DFT results

formula; space group; case; theory; remark; result; measured
TiPt6Si6; P6/mmm; at 10 GPa; SCAN; -; mean atomic volume 14.2 Å3/atom; -
spinel CdAl2Se4; -; -; LDA; -; CBM effective mass 0.07 m_e; -
rock-salt MnS; -; at 6 GPa; SevenNet-l3i5 (machine-learned potential); "not the ground state; without LO-TO splitting"; maximum zone-center phonon frequency (no LO-TO splitting) 249 cm⁻¹; MnS (rock salt, Fm-3m) at ambient pressure: highest zone-centre phonon = 185 cm⁻¹ (infrared reflectance)
cubic CsPbBr3; Pm-3m; -; LDA; -; CBM effective mass 0.18 m_e; -
CuZnO2; R-3m; -; PBE; doubtful: it includes the strain energy of another functional's geometry; energy relative to the R3m phase 105.3 meV/atom; -
Hf2ZrNbO8; Pmm2; +0.75% biaxial strain in the (001) plane; PBE; -; "a-axis length 3.618 Å; unit cell dimension b 3.619 Å; unit-cell edge length c 10.37 Å; ρ_calc 8.184 g/cm3; mean NN distance 2.069 Å; smallest first-neighbour distance of niobium 2.051 Å"; -
Nb2O5; P21/m; under uniaxial strain of +1.2% in the [100] direction; PBE+D3(BJ); -; calculated lowest direct bandgap 2.840 eV; unstrained Nb2O5 (orthorhombic T-phase, Pbam): band gap = 3.42 eV (powder, UV-vis spectroscopy)
Cd3SSeTe; P3m1; -1.5% biaxial strain in the (0001) plane; PBEsol; without LO-TO splitting; maximum zone-center phonon frequency (no LO-TO splitting) 273 cm⁻¹; -